Compound	Symmetry	Theory	Mean atomic volume [Å^3/atom]	expt.
6H-B Ba3NiSb2O9	-	revPBE	15	volume 14.15 Å³/atom (diffraction)
CsCl-type TiFe	-	r2SCAN+rVV10	13	volume 13.18 Å³/atom (diffraction)
K2B4O7	P-1	BEEF-vdW	13	volume 11.92 Å³/atom (diffraction)
Ba3Zr2S7	P42/mnm	revTPSS	27	volume 26.32 Å³/atom (153 K, diffraction)
Nb5Ga3	I4/mcm	PET-OMATPES (a learned potential that was trained on r2SCAN), at its own relaxed structure and not DFT's	17	volume 16.78 Å³/atom (diffraction)
cubic BaF2	Fm-3m	MS2	20	volume 19.86 Å³/atom (diffraction)
LaSbS2Br2	P21/c	optB86b-vdW	28	volume 28.48 Å³/atom (diffraction)
CsYTe3O8	R-3	r2SCAN+D3	17	volume 17.48 Å³/atom (298 K, diffraction)
TiCl4	P21/c	r2SCAN-L	31	volume 29.62 Å³/atom (150 K, diffraction)
TiOBr	Pmmn	r2SCAN+U+rVV10	19	volume 18.77 Å³/atom (diffraction)
D022 TiAl3	I4/mmm	AM05	16	-
Sr2(VO)3(SeO3)5	Pnma	r2SCAN+D4	14	volume 14.57 Å³/atom (293 K, diffraction)
Y3Ga5O12	Ia-3d	PBE	12	volume 11.55 Å³/atom (diffraction)
Zr2InC MAX phase	-	PBE+D3	18	-
avicennite (Tl2O3)	-	r2SCAN+D3	15	volume 14.65 Å³/atom (diffraction)
BiTeCl	P63mc	r2SCAN	35	-
β-pyrochlore KOs2O6	-	HSE06	14	volume 14.25 Å³/atom (diffraction)
Ba2GdInTe5	Cmc21	r2SCAN+D3	36	volume 35.32 Å³/atom (153 K, diffraction)
Mn3B4	Immm	revPBE	8	volume 8.24 Å³/atom (diffraction)
PbCu2O2	C2/c	RPBE	17	volume 15.08 Å³/atom (diffraction)
ε-TeI4	-	rev-vdW-DF2	42	-
gurimite (Ba3V2O8)	-	LDA	15	volume 15.88 Å³/atom (diffraction)
antifluorite Na2S	Fm-3m	HSE06	23	volume 23.39 Å³/atom (diffraction)
MgGa2S4	C2/c	r2SCANh	21	volume 20.81 Å³/atom (diffraction)